DFT results

Compound, Space group, experiment, Functional, Incompressibility [GPa]
Mn6CoRu, Cmmm, -, r2SCAN, 118
Li2MgGa, F-43m, -, r2SCAN, 37
Hf2GaC, P63/mmc, -, r2SCAN, 150
La₂O, P4/mmm, -, r2SCAN, 74
Bi₂PtPdSr, P2₁/m, -, r²SCAN+rVV10, 79
Bi₂TeS₂, R3m, -, r²SCAN+D4, 32
Cd₄OS₃, Pmn2₁, -, r2SCAN, 69
La₂GeAs, Cmcm, -, r2SCAN, 66
Pb₂CoLa₆, Fm3̄m, -, r2SCAN, 38
NaCl-type lanthanum monobismuthide, -, "bulk modulus 52 GPa (rock salt (B1), powder, high-pressure synchrotron XRD)", r²SCAN+rVV10, 53
In₂CaP₂, P6₃/mmc, -, r²SCAN+rVV10, 62
La3Sb5O12, I-43m, -, r2SCAN, 58
double perovskite TiZnGd₂O₆, -, -, r2SCAN, 183
SrAl4O7, C2/c, -, r2SCAN, 114
Hf5VC3, C2/m, -, r2SCAN, 181
Al₄Zn₂Ca, Cmmm, -, r2SCAN, 72
ThBC, P4₁22, -, r²SCAN+rVV10, 138
Sn₂CuCoSc₂, Pmc2₁, -, r2SCAN, 90
NiCo₇Si₁₆, Fm3̄m, -, r2SCAN, 196
Sc₅O₂, C2/m, -, r2SCAN, 93
Cd₄TeSe₃, Pmm2, -, r²SCAN+rVV10, 51
CuZr₆O, P1̄, -, r2SCAN, 115
Ga₃Ru₃Co₂, R3m, -, r2SCAN, 202
TaScN₂, P6₃/mmc, -, r2SCAN, 293